Simulation summary

compound	space group	system	observed	functional	remark	result
inverse Heusler CoFe2Ge	-	-	-	HSE	-	heat of formation -0.08 eV per atom
B2 AlRh	-	+1% biaxial strain in the (111) plane	-	GGA-PBEsol	without LO-TO splitting	maximum zone-center phonon frequency (no LO-TO splitting) 297 cm-1
ordered Ge0.25Si0.75O2	C2/m, #12	on the lattice of SnSi3O8	-	GGA-PBEsol	-	theoretical smallest valence-to-conduction band gap at the same k-point 2.727 eV
PtSi	C2/m, #12	-	PtSi (B31, Pnma): band gap 0 eV (a metal, no gap)	GGA-PBEsol	-	theoretical E_gap 0.00 eV
CoMnZrGe	F-43m, #216	-	-	GAM	-	B0 180 GPa
CoGe2N2S2	C2/m, #12	at 2 GPa	-	r2SCAN+rVV10	-	mass per unit volume 5.489 g/cc; mean distance to the closest neighbouring atom 2.039 Å; d_avg (Ge site to first-shell neighbours) 1.944 Å
PtCuScMg	P4mm, #99	-	-	HSE	-	theoretical E_gap 0.00 eV
CdNaRbO2	C2/m, #12	-	-	AM05	-	average volume per atom 18.8 Å3/atom
Ga3Al4P6As	R3m	-	-	GGA-PBEsol	-	polycrystalline transverse sound velocity 3.777 km/s; Debye temperature from elastic wave velocities 455.6 K
ordered Hg0.2Zn0.8S	I-4m2, #119	-	-	GGA-PBEsol	without LO-TO splitting	maximum zone-center phonon frequency (no LO-TO splitting) 325 cm-1
ZnGeAsSb	Cc, #9	-	-	PET-MAD-S 1.6 (machine-learned potential)	-	heat of formation -0.13 eV per atom
3R-WSe2	R3m, #160	-	WSe2 (P63/mmc): volume 20.15 Å³/atom (diffraction)	r2SCAN+D3(BJ)	-	average volume per atom 20.6 Å3/atom